Computed values

AgAuZr2 [P4/mmm, no. 123] | DFT (r2SCAN) | lattice parameter a 3.084 angstrom | c-axis length 8.267 angstrom
Ti5GeSi2 [Fmmm, no. 69], As_Si center, site fraction 1/8 | DFT (r2SCAN) | lattice parameter a 9.274 angstrom | cell length b 9.296 angstrom | c-axis length 11.54 angstrom | average distance from the impurity site to the 9 nearest atoms 2.594 angstrom | volume change per atom 0.319 %
W7Ti [P-4m2, no. 115], Cr_W center (site 2 of 3), site fraction 1/28 | DFT (r2SCAN) | lattice parameter a 5.058 angstrom | c-axis length 5.000 angstrom | average distance from the impurity site to the 14 nearest atoms 2.911 angstrom | volume change per atom -0.665 %
Al5InP2As4 [Pm, no. 6], Cd_In center, site fraction 1/4 | DFT (r2SCAN) | lattice parameter a 6.960 angstrom | cell length b 3.982 angstrom | c-axis length 9.896 angstrom | average distance from the impurity site to the 4 nearest atoms 2.579 angstrom | volume change per atom -0.169 %
RhBi2 [P21/c] | DFT (r2SCAN) | lattice parameter a 6.949 angstrom | cell length b 6.861 angstrom | c-axis length 7.003 angstrom | crystal density 11.63 g cm⁻³ | nearest-neighbor distance averaged over all atoms 2.714 angstrom | conventional-cell β 117.0 °; vs measured: a = 6.921, b = 6.795, c = 6.961 Å (on the paper's own axes), density = 11.79 g/cm³ (arsenopyrite, 298 K)
Al2Ga6P5Sb3 [R3m, no. 160], S_P center (site 1 of 5), 6.67% S doping | DFT (r2SCAN) | lattice parameter a 4.066 angstrom | c-axis length 79.16 angstrom | average distance from the impurity site to the 4 nearest atoms 2.519 angstrom | volume change per atom 0.645 %
antiperovskite Ca3SnO [Pm-3m], La substituting for Ca, 1 in 21 | DFT (r2SCAN) | lattice parameter a 4.834 angstrom | average distance from the impurity site to the 2 nearest atoms 2.459 angstrom | volume change per atom 1.053 %
BaSrPtO3 [C2/m], Cl substituting for O (site 2 of 3), 1 in 18 | DFT (r2SCAN) | lattice parameter a 13.67 angstrom | cell length b 4.103 angstrom | c-axis length 7.545 angstrom | mean dopant–nearest-neighbour distance 2.348 angstrom | volume change per atom 3.022 %
Ag4Cl3Br [I-42m, no. 121] | DFT (r2SCAN) | lattice parameter a 6.052 angstrom | c-axis length 12.09 angstrom
MnIr3 [I4/mmm] | DFT (r2SCAN) | lattice parameter a 3.816 angstrom | c-axis length 7.664 angstrom
Al3PAs2 [P6_3mc, no. 186], Ge_As center (site 1 of 2), site fraction 1/16 | DFT (r2SCAN) | lattice parameter a 3.954 angstrom | c-axis length 19.61 angstrom | average distance from the impurity site to the 4 nearest atoms 2.462 angstrom | volume change per atom 0.186 %
LaCu4In [F-43m], Ba substituting for La, 1 in 4 | DFT (r2SCAN) | lattice parameter a 7.403 angstrom | average distance from the impurity site to the 16 nearest atoms 3.158 angstrom | volume change per atom 1.609 %
Sc4InC2S [P-6m2] | DFT (r2SCAN) | lattice parameter a 3.398 angstrom | c-axis length 13.63 angstrom | crystal density 4.272 g cm⁻³ | nearest-neighbor distance averaged over all atoms 2.469 angstrom | shortest nearest-neighbor distance 2.301 angstrom
Al4InAu3Ca2 [P-4m2, no. 115], Cd_In center, site fraction 1/4 | DFT (r2SCAN) | lattice parameter a 4.354 angstrom | c-axis length 10.92 angstrom | average distance from the impurity site to the 4 nearest atoms 2.668 angstrom | volume change per atom -0.246 %
AuAgIn [I4mm], Mg substituting for In, 20% Mg | DFT (PBEsol) | lattice parameter a 3.513 angstrom | c-axis length 8.847 angstrom | volume change per atom -1.629 %
BiPd3Ca2 [R-3m, no. 166], Sr_Ca center, 25% Sr doping | DFT (r2SCAN) | lattice parameter a 5.730 angstrom | c-axis length 13.66 angstrom | average distance from the impurity site to the 16 nearest atoms 3.393 angstrom | volume change per atom 2.179 %